First-principles data

KScO₂ (space group P6₃/mmc)
functional: HISS
calculated band gap: 6.36 eV

AuInAg₂ (space group P4mm)
functional: DFT-PBEsol
calculated band gap: 0.00 eV

MnAg₂ (space group P4/nmm)
functional: PBEsol+DMFT
remark: not the ground state
calculated band gap: 0.00 eV

KTaF₆ (space group P4₂/mcm), on the lattice of AgTaF6
functional: evGW0@PBEsol
calculated band gap: 11.65 eV

Ag2GaBSe4 (space group I-4)
functional: vdW-DF3-opt2
calculated band gap: 0.81 eV

In4GaP2Sb3 (space group R3m), +2.4% biaxial strain in the (0001) plane, other dimensions held
functional: DFT (LDA)
calculated band gap: 0.00 eV

La₃PdAl₃Si₂ (space group P6̄2m)
functional: HSE03
calculated band gap: 0.00 eV

8H-ZnS (space group P63mc), at 3 GPa
functional: DD-RSH-CAM
calculated band gap: 4.27 eV
experimental value: ZnS (8H, P63mc) at ambient pressure: band gap = 3.83 eV

Hf2GaSb3 (space group P-4m2), at 6 GPa
functional: DFT-r2SCAN
calculated band gap: 0.00 eV

Cs2Cd2SSe2 (space group C2/m), -1% biaxial strain in the (100) plane
functional: DFT-PBEsol
calculated band gap: 1.37 eV

TaNi₅ (space group P6̄2m)
functional: PBEsol+DMFT
calculated band gap: 0.00 eV

HfMo₂PtS₈ (space group C2/m)
functional: PBEsol+DMFT
calculated band gap: 0.00 eV

ordered In₀.₂Ga₀.₈Sb (space group R3m)
functional: vdW-DF2
calculated band gap: 0.00 eV

RbScGeCl6 (space group P312), -2.25% biaxial strain in the (10-10) plane, other dimensions held
functional: evGW0@r2SCAN
calculated band gap: 6.31 eV

LuAlBr2Cl4 (space group P1)
functional: DFT (LDA)
calculated band gap: 3.92 eV

TaSiSb (space group P4/nmm)
functional: DFT-HSE06
calculated band gap: 0.00 eV

Ag3PdNi (space group P2/m), at 4 GPa
functional: DFT-HSE06
calculated band gap: 0.00 eV

ordered Ba₀.₅Sr₀.₂₅Ca₀.₂₅Se (space group Cmmm)
functional: evGW@r2SCAN
calculated band gap: 3.74 eV

HfNiBi (space group F-43m), -3% biaxial strain in the (110) plane
functional: PBEsol+DMFT
calculated band gap: 0.00 eV

InAuNiSn (space group P3m1), +0.75% biaxial strain in the (11-20) plane
functional: DFT-HSE06
calculated band gap: 0.00 eV

Cs₃SbS₃ (space group R3m)
functional: TASK
calculated band gap: 3.61 eV

Ba₂SrPbSe₄ (space group P2/m), +2.25% biaxial strain in the (001) plane
functional: evGW0@r2SCAN
calculated band gap: 3.12 eV

rhombohedral perovskite LaGaO₃, -2% uniaxial strain along [0001]
functional: DD-RSH-CAM
calculated band gap: 6.57 eV
experimental value: unstrained LaGaO3 (Pnma): band gap = 4.4 eV

SnI₂ (space group P3m1), on the lattice of PbI2
functional: rVV10
calculated band gap: 1.60 eV
experimental value: unstrained SnI2 (C2/m): band gap = 2.4 eV

PtIn (space group R3̄m)
functional: DFT (LDA)
calculated band gap: 0.00 eV

LiCdAs (space group P6₃mc)
functional: HSE12
calculated band gap: 0.69 eV

ordered NaIn₀.₅Ga₀.₅S₂ (space group I4̄2m)
functional: DFT-HSE06
calculated band gap: 2.59 eV

Pt₃ZnO₆ (space group Cmmm)
functional: DFT-HSE06
calculated band gap: 1.21 eV

PtCd₂ (space group Fm3̄m)
functional: DFT-r2SCAN
calculated band gap: 0.00 eV

Sc3NiAl5 (space group P-62m), on the lattice of La3NiAl5
functional: SCAN
calculated band gap: 0.00 eV

Ga3Te2 (space group C2/m)
functional: DFT-HSE06
calculated band gap: 0.00 eV

ZrNbAs (space group I4/mmm), +0.8% biaxial strain in the (001) plane
functional: DFT-HSE06
calculated band gap: 0.00 eV